Computed values

1. MgHfCuZn (F-43m): SCAN volume 16.0 Å^3/atom
2. MgCd2Zn2O5 (R3m), (10-10) plane strained biaxially by +2%: SevenNet-0+D3(BJ) (machine-learned potential) volume 14.0 Å^3/atom
3. Pb2CGe (P63mc): LAK volume 27.0 Å^3/atom
4. LaHBrI (R3m), at 1.5 GPa: SevenNet-l3i5+D3(BJ) (machine-learned potential) volume 25.8 Å^3/atom
5. MgMoN2 (P63/mmc), ε_[0001] = +2%, uniaxial: PBEsol volume 9.7 Å^3/atom; vs experimental value: unstrained MgMoN2 (P63/mmc): volume 9.68 Å³/atom (298 K, diffraction)
6. AgGeSeS2 (C2/m), (001) plane strained biaxially by +1.5%: rVV10 volume 24.1 Å^3/atom
7. TiCuZnGe (Pmmm): PBEsol volume 13.8 Å^3/atom
8. Ti2HgCl4 (C2/m), at 1 GPa: r²SCAN+D3(BJ) volume 23.1 Å^3/atom
9. Ti2AgAl3 (P3m1): AM05 volume 16.4 Å^3/atom
10. TaZrB4 (P6/mmm): PBEsol volume 9.5 Å^3/atom
11. CaO (P63/mmc): B1WC volume 13.5 Å^3/atom; vs experimental value: CaO (Fm-3m): volume 13.94 Å³/atom (298 K, diffraction)
12. In3GaSbPAs2 (Cm): SCAN+rVV10 volume 27.4 Å^3/atom
13. ScCdGa (P-6m2): BLYP volume 21.1 Å^3/atom
14. RhCu2Al4 (R-3m): SevenNet-l3i5 (machine-learned potential) volume 14.6 Å^3/atom
15. La2ZnGa3Al4 (P-4m2): PBEsol volume 19.8 Å^3/atom
16. Cd4SSeTe2 (P3m1): LDA volume 28.8 Å^3/atom
17. In2Al2N3P (Cm), ε_[001] = +1.5%, uniaxial: HSE03 volume 15.1 Å^3/atom
18. CaGaInS4 (P4/nbm): PBEsol volume 22.3 Å^3/atom
19. Ba4Cd2BiAs3 (Cm): PBEsol volume 33.1 Å^3/atom
20. BeCN2 (I-4m2), (001) plane strained biaxially by +4.5%: PBEsol volume 10.1 Å^3/atom
21. Hf2TiSe3Te3 (P3m1): r²SCAN+D3(BJ) volume 26.9 Å^3/atom
22. Ti2Mo2CN (Imm2): r²SCAN+SOC volume 12.5 Å^3/atom
23. CsLiZnSe2 (I-4m2): r2SCAN volume 26.0 Å^3/atom
24. 3R-MoSSe, at 2 GPa: GFN1-xTB (tight binding) (remark: doubtful: it relaxed to a cell whose proportions differ from the given one's by over 8%) volume 18.1 Å^3/atom